Computed values

[r2SCAN meta-GGA] Al5Bi2As2Sb (R3m, rhombohedral): mean atomic volume = 27.7 Å^3/atom
[PET-MAD-S 1.6 (machine-learned potential)] HfPbGe2O8 (Cmm2): lowest optical-branch frequency at the BZ center (negative for an imaginary mode) = 95.82 cm^-1, average κL at 300 K = 10.31 W/m-K, isotopically pure lattice thermal conductivity κ_pure at 300 K, averaged over x, y and z = 10.40 W/m-K
[GGA-PBEsol] EuC2 (I4/mmm), +2% biaxial strain in the (001) plane: mean atomic volume = 16.1 Å^3/atom [measured: unstrained EuC2 (C2/c): volume 18.70 Å³/atom (298 K, diffraction)]
[HSE06 hybrid DFT] V-Mo-Al compound V4MoAl (P4/mmm, tetragonal): bulk modulus = 194 GPa
[r2SCAN meta-GGA] Ca4BiTe2I (I4/mmm, tetragonal): mean atomic volume = 33.5 Å^3/atom
[HSE12] zirconium niobium tin antimonide ZrNbSn2Sb2 (P4mm, tetragonal): N(E) within ~0.2 eV of EF = 0.222 states/eV per atom
[AM05] Sr9Te2Se (C2/m, monoclinic): calculated band gap Eg = 0.00 eV
[OFR2] Mo3Ru (P4/mmm), on the lattice of Ta3Ru: N(E) within ~0.2 eV of EF = 1.296 states/eV per atom, mean Fermi velocity ⟨vF⟩ = 3.104 10⁵ m/s